Calculated properties

* GaRhLi2 (F-43m): GGA-PBEsol bulk modulus 92 GPa
* anti-La2O3-type Mg3Sb2, under uniaxial strain of -2% in the [11-20] direction: GGA-PBEsol lowest optical phonon at the zone centre (negative if imaginary) 75.05 cm⁻¹
* hexagonal cadmium sulfide: GGA-PBEsol elastic constant C13 45.42 GPa, elastic constant C33 95.87 GPa, elastic constant C44 14.98 GPa, Poisson's ratio (Hill average) 0.372, longitudinal speed of sound in a polycrystal 4.188 km/s, transverse speed of sound in a polycrystal 1.893 km/s; vs expt.: C13 46.16 GPa (hexagonal, single crystal, 298 K), C33 93.8 GPa (hexagonal, single crystal, constant electric field), C44 15 GPa, Poisson's ratio 0.38, longitudinal speed of sound 4.5 km/s (single crystal, 300 K, piezoelectrically active mode), transverse speed of sound 1.84 km/s (wurtzite)
* AlIn2N3 (I-4m2): GGA-PBEsol transverse speed of sound in a polycrystal 3.348 km/s, elastic Debye temperature 467.1 K
* hexagonal tungsten carbide, under uniaxial strain of +2.4% in the [0001] direction: GGA-PBEsol resistivity from phonons at 300 K (in the basal plane) 13.69 μΩ cm, resistivity from phonons at 300 K (along c) 8.724 μΩ cm, electron-phonon coupling constant λ 0.129, electrons' mean free path at 300 K 27.15 nm; vs expt.: unstrained WC (P-6m2): resistivity 19.2 μΩ cm (printed as conductivity); unstrained WC (δ-WC, hexagonal, P-6m2): resistivity 20 μΩ cm
* rocksalt zirconium nitride, under uniaxial strain of +1% in the [110] direction: GGA-PBEsol phonon-limited resistivity at 300 K 12 μΩ cm; vs expt.: unstrained ZrN (NaCl type, Fm-3m): resistivity 13.6 μΩ cm (298 K)
* magnesium germanium nitride (P3m1), -0.8% biaxial strain parallel to (0001): GGA-PBEsol volume 12 Å³/atom
* TiIrAl2 (I-4m2): GGA-PBEsol formation energy -0.7 eV/atom
* zinc selenide, +2% biaxial strain parallel to (001): MACE-MPA-0 (machine-learned potential) energy relative to the unstrained cell 3.875 meV/atom, mean in-plane stress, positive in tension 1.273 GPa
* ordered Sc0.5Ga0.5N (P3m1): GW (G0W0 from PBE) calculated smallest direct gap 3.195 eV
* boron thiophosphate (I-4): MACE-MPA-0 (machine-learned potential) elastic constant C44 28.87 GPa, Poisson's ratio (Hill average) 0.243, longitudinal speed of sound in a polycrystal 5.154 km/s, transverse speed of sound in a polycrystal 3.003 km/s, elastic Debye temperature 368.6 K
* Al2GaP2As (I-4m2): GW (G0W0 from PBEsol) calculated smallest direct gap 2.447 eV